Calculated properties

[HSE06] Y3ScO6 [R-3], S substituting for O (site 2 of 2), 1 in 24: substitution energy = 3.20 eV
[HSE06] ScTiSi, (001) thin film, roughly 7 angstroms thick, using the ordered phase's crystallographic axes: density of states within about 0.2 eV of the Fermi level = 0.347 states/eV per atom
[PBEsol] Ni4Au2Sn7 [C2/m], (100) facet, 13.2 Å slab: work function = 4.54 eV
[r2SCAN] LaRuGe [P4/nmm], (100) facet, 17.2 Å slab: density of states within about 0.2 eV of the Fermi level = 0.740 states/eV per atom
[PBEsol] Zr3Se2 [I4/mmm]: elastic constant C33 = 60.27 GPa, elastic constant C44 = 49.44 GPa, Poisson's ratio (Hill average) = 0.219, longitudinal speed of sound in a polycrystal = 4.563 km/s, transverse speed of sound in a polycrystal = 2.737 km/s, elastic Debye temperature = 327.7 K
[PBEsol] Au4Ag5 [I4/mmm]: lowest optical phonon at the zone centre (negative if imaginary) = 76.15 cm⁻¹
[PBEsol+D3(BJ)] KLiMgO2 [C2/m], neutral Li-on-K antisite (LiK), 30 atoms per supercell, pure elements as reference (remark: doubtful: it includes the strain energy of another functional's geometry): formation energy = 0.50 eV
[LDA] strontium hydride fluoride [P4/nmm]: computed smallest direct gap = 2.416 eV
[r2SCAN] Ga2STe2 [Imm2], (100) facet, 6.2 Å slab: surface energy = 0.37 J/m2
[r2SCAN] La2Rh2Au [P4/mbm], neutral missing Au atom (VAu), 30-atom simulation cell: density of states within about 0.4 eV of the Fermi level = 0.560 states/eV per atom
[r2SCAN] BaNi2Si [P6_3/mmc], neutral missing Si atom (VSi), 32-atom simulation cell: density of states within about 0.4 eV of the Fermi level = 0.659 states/eV per atom
[MACE-MPA-0 (machine-learned potential)] TaRu2Rh [P4/mmm], neutral Ru-on-Rh antisite (RuRh), 32 atoms per supercell, pure elements as reference: formation energy = 0.54 eV
[r2SCAN+D3(BJ)] Hf3V2S10 [C2/m]: volume = 20.5 Å³/atom
[r2SCAN] ordered Hg0.375Zn0.625S0.625Se0.375 [P3m1], I at the Se position (ISe) (next to 4 Hg), 1 in every 9 substituted (remark: doubtful: the moment doesn't fit the electron count, so bands are partly filled on this k-mesh): net spin moment of the cell = 0.556 μB, largest spin moment on one atom = 0.030 μB
[HSE06] ordered Ga0.6Al0.4Sb [C2], (100) facet, 9.7 Å slab: computed band gap = 1.03 eV [experiment: Ga0.6Al0.4Sb (alloy, F-43m): band gap 1.16 eV (300 K, cast ingot, p-type 8.6e17 to 2.8e18 cm-3, optical)]
[LDA] Sn5Se5S [C2/m], (100) surface, 6.1 Å film: density of states within about 0.2 eV of the Fermi level = 0.707 states/eV per atom
[optB86b-vdW] Ti6C2N [P4_2/mnm]: computed band gap = 0.00 eV
[PBEsol] Ba2SiSe2S3 [Cm]: hole mass (harmonic mean over directions) = 0.934 m_e
[HSE06] Ta2GaC MAX phase [P6_3/mmc], Sn at the Ga position (SnGa), 1 in every 8 substituted: substitution energy = 0.83 eV
[PBEsol] Mn2FeAs [F-43m], (110) facet, 6.0 Å slab (remark: doubtful): magnetic moment = 0.96 μB/atom
[HSE06] SrBe2N2 [I4/mcm]: lattice constant a = 5.584 Å, lattice constant c = 7.556 Å, density = 3.769 g/cm³, mean distance to the nearest neighbour = 1.857 Å, shortest distance between two atoms = 1.620 Å [experiment: a = 5.621, c = 7.551 Å (diffraction)]
[HSE06] RhPtPd4, (001) thin film, thickness t ≈ 13 Å (ordered-cell indices), Ag substitution at the outermost Pd sites: computed band gap = 0.00 eV
[rev-vdW-DF2] In5GaSe3S3 [Cm], two-dimensional crystal, 1L nanosheet: electron affinity = 4.58 eV
[r2SCAN+SOC] Ca3PdZn8 [C2/m], Na at the Ca position (NaCa) (16-fold site), 1 in every 9 substituted (remark: doubtful: it includes the strain energy of another functional's geometry): substitution energy = 0.75 eV